Computed values

Task: estimate the HSE06@PBE result for HZO in No. 7.
Answer: calculated smallest direct gap 6.208 eV

Task: estimate the AM05 result for AuCdPb8 in No. 21.
Answer: density of states at the Fermi level 0.447 states/eV per atom

Task: estimate the MACE-MPA-0 (machine-learned potential) result for Mg2HgSeTe2 in No. 119.
Answer: bulk modulus 36 GPa

Q: What does PET-MAD-S 1.6 (machine-learned potential) give for NbTaMo2 in No. 225?
A: The bulk modulus is 160 GPa.

Task: estimate the DFT-LDA result for TiTaNb2Ir8 in R3m.
Answer: density of states within about 0.4 eV of the Fermi level 1.034 states/eV per atom

Task: estimate the DFT-LDA result for ThIrAl in P-62m (remark: doubtful: it includes the strain energy of another functional's geometry).
Answer: formation energy -0.94 eV per atom

Task: estimate the DFT (PBE) result for Ba2Ni3P4 in No. 72.
Answer: volume 18.7 Å³ per atom

Measurements on unstrained MnSe (P63mc) find a volume of 24.70 Å³/atom (diffraction).
Q: What does SevenNet-0 (machine-learned potential) give for MnSe in R-3m (+1% biaxial strain in the (11-20) plane)?
A: The volume is 20.3 Å³ per atom.

Task: estimate the LAK result for Ca2BiTaO6 in No. 123 (remark: doubtful: it includes the strain energy of another functional's geometry).
Answer: formation energy -2.37 eV per atom

Q: What does r2SCAN meta-GGA give for ScCuCr2S4 in No. 123 (at 5 GPa)?
A: The net magnetic moment is 0.00 μB per atom.

Task: estimate the DFT (PBEsol) result for SnSi7 in No. 146.
Answer: lattice constant a 9.659 Å, lattice constant c 5.700 Å, density 3.411 g/cm³, mean distance to the nearest neighbour 2.380 Å, shortest distance from Si to its first shell of neighbours 2.339 Å and longest distance from Si to its first shell of neighbours 2.846 Å

Q: What does PBE+U give for NiVOF5 in No. 145?
A: The net magnetic moment is 0.08 μB per atom.

Task: estimate the HSE06@PBE result for Hf3SiO8 in No. 148.
Answer: calculated smallest direct gap 6.053 eV

Task: estimate the PET-MAD-S 1.6 (machine-learned potential) result for ferroelectric LN in No. 161 (-3% biaxial strain in the (0001) plane).
Answer: energy relative to the unstrained cell 13.01 meV/atom and mean in-plane stress, positive in tension -7.043 GPa

Task: estimate the PET-OMat-S (machine-learned potential) result for InGaPAs in Pmm2.
Answer: volume 25.1 Å³ per atom

Task: estimate the DFT (PBEsol) result for Cr2WHfN4 in No. 156 (remark: doubtful).
Answer: volume 9.3 Å³ per atom